Computed values

Within r2SCAN0, NaBa2Cu3S5 (C2/m) is found to have an average volume per atom of 21.4 Å³/atom. In the lab, it shows a volume of 21.12 Å³/atom (150 K, diffraction). Within r2SCAN+rVV10, corrected for spin-orbit coupling, Au3Y (#59) is found to have a formation energy per atom of -0.75 eV/atom. Fe2YbO4 (#166) was studied in r²SCAN, where its cohesive energy equals 5.49 eV/atom. chalcopyrite copper gallium disulfide (#122) was studied in LDA, under hydrostatic pressure, where its bulk modulus equals 96 GPa. Measurements on it find a bulk modulus of 96 GPa (gallite, isothermal, static compression). Within optB88-vdW, Ta4CaO11 (#182) is found to have an average volume per atom of 13.1 Å³/atom. Experimentally, it has a volume of 12.84 Å³/atom (diffraction). Within optB86b-vdW, spodumene (AlLiSi2O6) is found to have a formation energy per atom of -2.93 eV/atom. Experimentally, it has a formation enthalpy of -3.163 eV/atom (α-spodumene). Ni2Mo3O8 (P63mc) was studied in PBE+U, where its calculated electronic band gap equals 2.38 eV. In the lab, Ni2Mo3O8 (P63mc) shows a band gap of 1.7 eV (polar hexagonal A2Mo3O8 (kamiokite type), single crystal, optical transmittance). Within vdW-DF3-opt2, Cr2O3 (chromic oxide) (#167) is found to have a spin contribution to the Cr magnetic moment of 2.17 μ_B. In the lab, it shows an ordered moment of 2.8 μB (corundum, for Cr, neutron diffraction). Within SCAN, fluorite CdF2 (Fm-3m) is found to have an isotropic shear modulus of 35.9 GPa, an orientation-averaged Young's modulus of 97.4 GPa, a Poisson's ratio (polycrystalline average) of 0.357, an elastic stiffness coefficient c11 of 192 GPa, an elastic stiffness coefficient c12 of 74.5 GPa and an elastic stiffness coefficient c13 of 74.5 GPa. As measured, CdF2 (Fm-3m) has a shear modulus of 33 GPa, a Poisson's ratio of 0.36 (fluorite, 295 K, Hill average of single-crystal constants, ultrasonic pulse), a C11 of 182.7 GPa (fluorite, single crystal, 300 K, ultrasonic) and a C12 of 67 GPa (cubic). Within vdW-DF3-opt2, stannite-type CCoTS is found to have a lattice parameter along the a axis of 5.379 angstrom and a lattice constant c of 10.617 angstrom. In experiments on it, a = 5.402 Å (tetragonal). SrSeO4 (P21/c) was studied in rev-vdW-DF2, where its formation energy per atom equals -1.79 eV/atom. Experimentally, it has a formation enthalpy of -1143 kJ/mol, or -1.974 eV/atom (298 K). Within B3LYP, diopside (CaMgSi2O6) (C2/c) is found to have a bulk modulus of 102 GPa. In the lab, CaMgSi2O6 (C2/c) shows a bulk modulus of 114 GPa (diopside, 300 K). palmierite-type strontium orthophosphate was studied in SCAN, where its calculated electronic band gap equals 6.34 eV. calcite-type vanadium(III) borate (DFT+U geometry obtained with the r2SCAN functional) was studied in r2SCAN0, where its calculated electronic band gap equals 4.21 eV. Within B3LYP, HgTlCl3 (#62) (geometry optimized at the r²SCAN+rVV10 level) (remark: it relaxed far from the starting structure) is found to have a calculated electronic band gap of 3.81 eV. Experiment gives it a band gap of 2.74 eV (single crystal, 292 K, optical absorption edge). Within r2SCAN+rVV10, corrected for spin-orbit coupling, USi3 (uranium trisilicide) (#221) is found to have a formation energy per atom of -0.35 eV/atom. In the lab, it shows a formation enthalpy of -130.6 kJ/mol, or -0.3384 eV/atom (298 K). pyrite-type NiSe2 (Pa-3) was studied in optB86b-vdW, where its lattice parameter along the a axis equals 5.904 angstrom. As measured, it has a = 5.96 Å (pyrite). PbFeO4B (#62) was studied in HSE06, Reuss's bound, as under hydrostatic pressure, where its bulk modulus equals 55 GPa. Within MS2, ZrB12 (zirconium dodecaboride) (#225) is found to have a lattice parameter along the a axis of 7.371 angstrom. In experiments on ZrB12 (Fm-3m), a = 7.408 Å (cubic). Within an optimally tuned hybrid with spin-orbit coupling, CsCu2I3 (Cmcm) (on the r2SCAN+rVV10 structure) is found to have a calculated minimum direct band gap of 4.47 eV. BaV2O8Se (#62) was studied in revPBE+D3, where its average volume per atom equals 14.3 Å³/atom. In the lab, it shows a volume of 14.02 Å³/atom (296 K, diffraction). Within GGA-PBE, CaV2O6 (calcium metavanadate) (#12) (remark: it relaxed far from the starting structure) is found to have a formation energy per atom of -2.63 eV/atom. As measured, it has a formation enthalpy of -2.683 eV/atom (298 K). Within r2SCAN+rVV10, dolomite calcium magnesium dicarbonate (#148) is found to have an average volume per atom of 10.5 Å³/atom. As measured, CaMg(CO3)2 (R-3) has a volume of 10.67 Å³/atom (diffraction). Bi2WO6 (Pca21) (on the r2SCAN structure) was studied in PBE0, where its calculated minimum direct band gap equals 4.11 eV.